When the (001) face of Nb6Ti2Zr (C2/m, no. 12) (14.0 Å thick) is calculated with DFT-HSE06, the density of states within about 0.2 eV of the Fermi energy is 1.156 states/eV per atom.
When Pb replacing Bi in BiYO3 (C2/c, no. 15) (1/8 substitution) is calculated with DFT-HSE06, the calculated widest band gap in the vicinity of the Fermi level is 2.365 eV, the calculated occupied-unoccupied gap is 1.347 eV, the total spin magnetic moment of the cell is 1 μ_B and the maximum spin magnetic moment on a single atom is 0.255 μ_B. Experimentally, BiYO3 (defective fluorite-type cubic, Fm-3m) has a smallest direct gap of 3.6 eV (film, spectroscopic ellipsometry and optical transmission).
We ran DD-RSH-CAM on Cl substituting for Se (site 3 of 7) in InGa7TeSe7 (P3m1) (1 in 21) (remark: doubtful) and found that its total spin magnetic moment of the cell is 1 μ_B.
We ran DFT-r2SCAN on the (110) surface of Nb5Mo4Al (P4/mmm) (9.1 Å film) and found that its density of states within about 0.2 eV of the Fermi energy is 0.794 states/eV per atom.